{"compound": "Sr4Zn", "space_group": "Pm-3m", "system": "on the lattice of Sr4Ag", "method": "DFT-LDA", "lowest zone-centre optic mode frequency (negative when imaginary) [cm^-1]": 37.58}
{"compound": "AsGa4PSb2", "space_group": "No. 25", "method": "DFT (PBEsol)", "formation energy per atom [eV atom⁻¹]": -0.19}
{"compound": "Ba2F2S", "space_group": "No. 164", "method": "HSE06 hybrid DFT", "computed band gap [eV]": 4.41}
{"compound": "Ge2Pd2Y", "space_group": "No. 139", "method": "vdW-DF-C09", "lowest zone-centre optic mode frequency (negative when imaginary) [cm^-1]": 61.90}
{"compound": "Pb4S3Se", "space_group": "No. 12", "method": "r2SCAN meta-GGA", "formation energy per atom [eV atom⁻¹]": -0.69}
{"compound": "Br6CsV", "space_group": "No. 12", "method": "r2SCAN meta-GGA", "lowest zone-centre optic mode frequency (negative when imaginary) [cm^-1]": 27.33}
{"compound": "Pb4S4SeSn", "space_group": "No. 166", "method": "DFT (PBEsol)", "mean atomic volume [Å³/atom]": 25.8}
{"compound": "AgAsCu2S4", "space_group": "No. 31", "method": "MACE-MPA-0 (machine-learned potential)", "Debye temperature Θ_D from the average sound velocity [K]": 254.7}
{"compound": "zinc blende TeZn", "method": "PBEsol+U", "remark": "doubtful", "static k value": 11.3, "measured": "static permittivity = 10.4 (cubic, 300 K)"}
{"compound": "MgO2Sr", "space_group": "No. 152", "method": "DFT (PBEsol)", "K_0 [GPa]": 92}
{"compound": "zinc blende SZn", "space_group": "No. 216", "method": "DFT-LDA", "mean atomic volume [Å³/atom]": 18.4, "measured": "volume = 19.09 Å³/atom (diffraction)"}
{"compound": "BiLuO2", "space_group": "No. 166", "method": "r2SCAN meta-GGA", "mean atomic volume [Å³/atom]": 17.6}